Simulation summary

compound, symmetry, system, theory, remark, result, measured
CaHgAsCl, R-3m, -, rVV10, -, bulk modulus B_0 42 GPa, -
trigonal germanium ditelluride, P-3m1, on the lattice of PtTe2, WC, -, electronic DOS in a window of about ±0.2 eV centered on the Fermi energy 0.491 states/eV per atom; ⟨v_F⟩ 11.79 10⁵ m/s, -
BaZrAsPO8, Cm, -0.8% biaxial strain in the (001) plane, r2SCAN, -, theoretical energy band gap 4.78 eV, -
tetragonal MoRh₆Si, P4/mmm, -, PET-OMAD-S (machine-learned potential), -, single-crystal elastic constant C44 180.0 GPa; ν_VRH 0.284; polycrystalline longitudinal elastic wave velocity v_l 6.301 km s⁻¹; transverse sound velocity v_t of the polycrystalline aggregate 3.460 km s⁻¹; θ_D^el 483.2 K, -
orthorhombic Pb₃SeTe₂, Immm, -, HSE06, -, unit-cell edge length a 4.519 Å; b lattice parameter 6.421 Å; unit cell dimension c 13.59 Å; density 8.053 g/cc; avg. NN distance r_NN 3.157 Å; shortest center-to-vertex distance in the Se coordination polyhedron 3.100 Å, -
tetragonal Rb₂AlH₅, P4/mmm, -, HSE12, -, CBM effective mass 0.50 m0, -
rhombohedral CsCO₃, R-3c, -, PBEsol, -, bulk modulus B_0 13 GPa, -
Ag2In2SeTe3, C2, -, LAK, -, directionally averaged hole effective mass (harmonic mean) 0.208 m0, -
orthorhombic V₂B₃, Cmcm, +2% uniaxial strain along [100], PET-OMat-S (machine-learned potential), -, V/N 8.5 Å^3/atom, unstrained V2B3 (Cmcm): volume = 8.41 Å³/atom (diffraction)
trigonal Li₂BaTe₂, P-3m1, -, PET-OMat-S+D3(BJ) (machine-learned potential), -, single-crystal elastic constant C44 20.67 GPa; ν_VRH 0.253; polycrystalline longitudinal elastic wave velocity v_l 3.425 km s⁻¹; transverse sound velocity v_t of the polycrystalline aggregate 1.971 km s⁻¹; θ_D^el 209.8 K, -
orthorhombic MoCo₂, Immm, "+3% biaxial strain in the (001) plane, other dimensions held", BLYP, -, theoretical energy band gap 0.00 eV, -
tetragonal indium phosphide, I4/m, at 2 GPa, PBEsol, without LO-TO splitting, top zone-centre optical mode 366 1/cm, "InP (zincblende, F-43m) at ambient pressure: highest zone-centre phonon = 308.2 cm⁻¹ (4.2 K, quoted from earlier work)"
Au2Al2S2TeSe, P1, -, PBEsol+D3(BJ), -, directionally averaged hole effective mass (harmonic mean) 0.460 m0, -
L12 CrPd₃, Pm-3m, -, OFR2, -, theoretical energy band gap 0.00 eV, -
monoclinic Cd₂BeZnS₃Se, Pm, -, PBEsol, doubtful, static ε_r 9.8, -
tetragonal Cs₄Na₄Po₃Te, I4mm, -, r2SCAN, -, CBM effective mass 0.22 m0, -
tetragonal ZnInSn, P4/nmm, -, HSE06, doubtful: it relaxed to a cell whose proportions differ from the given one's by over 8%, theoretical energy band gap 0.00 eV, -
hexagonal TeAsCl, P6₃mc, -, rVV10, -, ΔH_f -0.44 eV/atom, -
Zr3IrRhNiAl3, P-6, -, r2SCAN, -, electronic DOS in a window of about ±0.2 eV centered on the Fermi energy 0.439 states/eV per atom, -
Ba2PdH4, I4/mmm, on the lattice of Ca2PdH4, HSE06, -, theoretical min. direct gap 2.363 eV, -
KrH2, P42/mnm, -, r²SCAN+rVV10, doubtful, directionally averaged hole effective mass (harmonic mean) 3.865 m0, -
trigonal MgLaIr₂Ge₂, P-3m1, -, r2SCAN, -, electronic DOS in a window of about ±0.2 eV centered on the Fermi energy 0.464 states/eV per atom; direction-averaged ω_p 4.600 eV; basal-plane Drude plasma energy ħω_p 4.882 eV; c-axis unscreened plasma energy 3.975 eV; ⟨ρλ⟩ (orientational average) 13.83 10⁻¹⁶ Ω m²; resistivity–mean free path product in the basal plane 12.89 10⁻¹⁶ Ω m², -
trigonal Pt₂CdGa₂, P-3m1, -, HSE06, without LO-TO splitting, top zone-centre optical mode 220 1/cm, -
orthorhombic Ni₂AuSn, Cmcm, -, PBEsol, -, electron-phonon resistivity at 300 K 13.5 uOhm cm, -
cubic LiZrRuAs, F-43m, -, r2SCAN, -, directionally averaged hole effective mass (harmonic mean) 0.630 m0, -
trigonal lithium indium telluride, P-3m1, at 4 GPa, revTPSS, doubtful: the gap is so narrow that the bands may be crossed or inverted, theoretical min. direct gap 1.067 eV, "LiInTe2 (chalcopyrite, I-42d) at ambient pressure: band gap = 1.46 eV"
monoclinic Ca₄TeSI₂, P2/m, -, PBEsol, without LO-TO splitting, top zone-centre optical mode 263 1/cm, -
LiAuH2, R-3m, "+3% uniaxial strain along [0001], other dimensions held", HSE06, -, theoretical energy band gap 0.96 eV, -
B2NP, P-4m2, at 4 GPa, r2SCAN, -, lowest q = 0 optical phonon frequency ν_opt (minus sign if imaginary) 428.1 1/cm, -
tetragonal BSi₂P, I-42d, at 4 GPa, PET-MAD-S 1.6 (machine-learned potential), -, V/N 14.7 Å^3/atom, -
orthorhombic Ga₂AlB₂N₅, Imm2, at 4 GPa, r²SCAN+rVV10, -, unit-cell edge length a 2.870 Å; b lattice parameter 14.37 Å; unit cell dimension c 4.182 Å; density 4.970 g/cc; avg. NN distance r_NN 1.682 Å; shortest center-to-vertex distance in the Al coordination polyhedron 1.862 Å, -
cubic Y₃Ga, Pm-3m, -, OFR2, -, V/N 25.7 Å^3/atom, -